Simulation summary

Hg2Mg2Se3Te (P3m1, #156)
functional: SevenNet-l3i5 (machine-learned potential)
remark: without LO-TO splitting
highest-frequency Γ mode without LO–TO splitting: 276 cm⁻¹

Hf2Mo3Pt (R-3m)
functional: HSEsol
calculated energy gap: 0.0 eV

ScTe (P-6m2)
functional: r²SCAN
cell volume per atom: 26 Å^3/atom
experimental value: ScTe (P63/mmc): volume = 24.71 Å³/atom (293 K, diffraction)

TiS (P-62m, #189)
functional: HSE
density of states within about 0.2 eV of the Fermi energy: 0.326 states/eV per atom

PbCo2Sc (Fm-3m, #225)
functional: GGA-PBEsol
density of states within about 0.2 eV of the Fermi energy: 0.412 states/eV per atom
average band velocity magnitude at EF: 4.153 10⁵ m/s
spin polarization near the Fermi level: 65.77 %
Voigt–Reuss–Hill shear modulus: 68.57 GPa
polycrystalline Young's modulus (Hill): 177.4 GPa
elastic modulus C11: 212.4 GPa

Zn4HgCdSe6 (P3m1, #156)
functional: HSE
calculated energy gap: 1.2 eV

Ni8PtPd (P4/m, #83)
functional: PBEsol+SOC
remark: doubtful: it includes the strain energy of another functional's geometry
E_mix (ref. PtNi4 and PdNi4, both I4/m): 0.296 meV atom⁻¹

AlNbO4 (P2/c)
functional: DD-RSH-CAM
calculated direct gap Eg,dir: 6.091 eV

GaBNAs (Amm2, #38)
functional: PET-OMat-S+D3(BJ) (machine-learned potential)
min. optical phonon freq. at Γ (imag. as negative): 155.5 cm⁻¹

Li2AuHf (F-43m, #216), cell parameters taken from HfAuZn2
functional: HSE
calculated energy gap: 0.0 eV

CdSiS3 (R-3, #148)
functional: r²SCAN+D3(BJ)
cell volume per atom: 19 Å^3/atom

MgCdHg2Te4 (I-42m)
functional: PET-OMAD-S (machine-learned potential)
elastic modulus C44: 14.63 GPa
polycrystalline Poisson's ratio ν (Hill average): 0.383
polycrystalline longitudinal sound velocity: 2.802 km s⁻¹
vt (polycrystal): 1.220 km s⁻¹
ΘD (elastic): 126.4 K